DFT results

Within PBEsol, La2Pt3AuSi4 (C2, no. 5) is found to have a unit-cell parameter a of 6.104 angstrom, a cell length b of 9.969 angstrom and a length of lattice vector c of 6.103 angstrom.
Within PBE, the (11-20) surface of WC-type NbN (P-6m2) (4.4 Å film) is found to have a surface energy σ of 2.91 J m-2.
RbO (Immm, no. 71) was studied in HSE06@PBE, where its calculated direct gap Eg,dir equals 3.589 eV.
A (11-20)-oriented surface of ordered Mg0.75Zn0.25O (R-3m, no. 166) (4.5 Å film) was studied in PET-OMAD-S+D3(BJ) (machine-learned potential), where its surface energy σ equals 2.69 J m-2.
Within PBEsol, a (100)-oriented surface of MnCoAs (Pmm2, no. 25) (12.4 Å film) is found to have a calculated band-gap energy of 0.00 eV.
A (100)-oriented surface of Ga3N2As (Imm2, no. 44) (3.4 Å film) was studied in PBEsol, where its electron affinity χ equals 3.31 eV.
Within LDA, N replacing O (N_O) in rutile SnO2 (under +3% of biaxial strain in the (001) plane, 6.25% N) is found to have a unit-cell parameter a of 4.872 angstrom, a length of lattice vector c of 3.146 angstrom, an average nearest-neighbor distance at the 3-coordinate dopant site of 2.108 angstrom and a change in cell volume per atom of 0.482 %.
Within r2SCAN, a (010)-oriented slab of Fe2Co (about 8 Å thick ({110} on the underlying cubic axes)) is found to have a DOS within ~0.2 eV of EF of 0.570 states/eV per atom, a spin polarization near the Fermi level of -56.03 % and a maximum atom-resolved spin moment of 2.956 Bohr magnetons.
A (10-10)-oriented surface of Hf3CN2 (P6322, no. 182) (4.7 Å film) was studied in PBEsol, where its DOS within ~0.2 eV of EF equals 0.699 states/eV per atom.
A (100)-oriented surface of ordered Ga0.8Al0.2P (Imm2, no. 44) (3.9 Å film) was studied in PBEsol (remark: doubtful: it includes the strain energy of another functional's geometry), where its surface energy σ equals 0.73 J m-2.
A neutral Zn vacancy in CuZn2InSe4 (I-42m) (32-atom cell) was studied in PBEsol, where its average outward breathing displacement of the defect's nearest neighbours equals -0.159 angstrom and its maximum displacement of a host atom from its unrelaxed position equals 0.167 angstrom.
A (001)-oriented surface of rock-salt NbC (Fm-3m, no. 225) (13.4 Å film) was studied in PBE, where its surface energy σ equals 1.36 J m-2. Measurements on NbC (Fm-3m) find a mean surface energy of 2.35 J/m².
Within rSCAN, a neutral Sb vacancy in marcasite-type RuSb2 (Pnnm) (under -2.4% of biaxial strain in the (001) plane, 24-atom cell, Sb-rich) (remark: doubtful: it includes the strain energy of another functional's geometry) is found to have a formation energy E_f of 3.14 eV.
Sc3AlN4 (C2/m) was studied in HSEsol, where its calculated direct gap Eg,dir equals 2.386 eV.
Within RPBE, a (001)-oriented surface of TaSi2 (I4/mmm, no. 139) (12.2 Å film) is found to have a DOS within ~0.2 eV of EF of 0.332 states/eV per atom.
Ge5SnSiC5 (Pm, no. 6) was studied in PET-OMat-S (machine-learned potential), where its bulk elastic modulus equals 118 GPa.
Within PBEsol, a (100)-oriented surface of zircon-type LaVO4 (3.8 Å film) is found to have a valence band maximum below the vacuum level of 6.84 eV.
Within HSE06, Mo replacing Ta (Mo_Ta) in Ta2O5 (Pbam, no. 55) (1 in 8) is found to have a calculated largest Eg near the Fermi energy of 2.119 eV, a calculated ε(lowest unoccupied) − ε(highest occupied) of 1.589 eV, a M_tot per cell of 1 Bohr magnetons and a maximum atom-resolved spin moment of 0.775 Bohr magnetons. In the lab, Ta2O5 (phase not stated) shows a band gap of 4.0 eV (n-type).
ZrO2 (Pca21) was studied in PBE, where its cell volume per atom equals 11.6 Å³ per atom. As measured, it has a volume of 11.28 Å³/atom (diffraction).
Within vdW-DF-cx, a two-dimensional structure of LaOI (P4/nmm, no. 129) (1 layer) is found to have an electron band mass of 0.70 m_e.
Ir replacing Fe (Ir_Fe) in orthorhombic FeSe2 (1 in 8) was studied in MACE-MPA-0+D3(BJ) (machine-learned potential), where its substitution energy E_sub equals 0.49 eV.
A (11-20)-oriented surface of Ag2Cu3Cl4Br (R3m, no. 160) (5.9 Å film) was studied in PBE, where its average nearest-neighbor distance ⟨dNN⟩ equals 2.325 angstrom, its distance between the top and bottom atomic planes of the slab equals 5.235 angstrom and its closest atom–atom distance equals 2.159 angstrom.
KH (Fm-3m) was studied in PET-OMAD-S (machine-learned potential), where its arithmetic mean of the Voigt and Reuss shear moduli equals 10.78 GPa, its Hill Young's modulus EH equals 25.75 GPa, its C11 equals 30.97 GPa, its C12 equals 5.63 GPa, its C44 equals 9.67 GPa and its Poisson's ratio (Voigt–Reuss–Hill average) equals 0.195.
MnFeCo (P3m1, no. 156) was studied in PBEsol, where its net spin moment equals 0.05 μB/atom.
Within PBEsol, a (110)-oriented surface of ordered Sc0.8In0.2N (C2/m, no. 12) (12.1 Å film) is found to have an average nearest-neighbor distance ⟨dNN⟩ of 2.112 angstrom, a distance between the top and bottom atomic planes of the slab of 11.31 angstrom and a closest atom–atom distance of 1.918 angstrom.
Within r2SCAN, Pb replacing Zr (Pb_Zr) in ordered Hf1.5Zr0.5MoN3 (R3, no. 146) (1 in 4) is found to have a substitution energy E_sub of 5.61 eV.
beta-Sn was studied in LDA, where its DOS within ~0.2 eV of EF equals 0.456 states/eV per atom and its average vF equals 13.08 10⁵ m/s.
Within PET-OMAD-S (machine-learned potential), a (10-10)-oriented surface of hexagonal Pd2Si (5.6 Å film) is found to have a surface energy σ of 1.73 J m-2.
Within PBEsol, neutral antisite Si on the Ge sublattice (Si_Ge) (site 3 of 4) in ordered Si0.5Ge0.5 (Pm, no. 6) (32-atom cell, Ge-rich) is found to have a formation energy E_f of -0.05 eV.
Within r2SCAN, a (110)-oriented surface of InSb (4.7 Å film) is found to have a valence band maximum below the vacuum level of 5.03 eV. Measurements on it find an ionisation energy of 4.77 eV (single crystal, (110) face, photoelectric threshold).
The (10-10) surface of Ti3CN2 (P-3m1) (10.4 Å film) was studied in PBEsol (remark: doubtful: the average over energy may be far from the value at the Fermi level itself, and can even change the other way), where its DOS within ~0.2 eV of EF equals 0.389 states/eV per atom.
Within PBEsol, a (110)-oriented surface of CoNiB (Fmmm, no. 69) (5.3 Å film) is found to have a DOS within ~0.2 eV of EF of 1.048 states/eV per atom, a spin polarization near the Fermi level of -42.02 % and a maximum atom-resolved spin moment of 1.034 Bohr magnetons.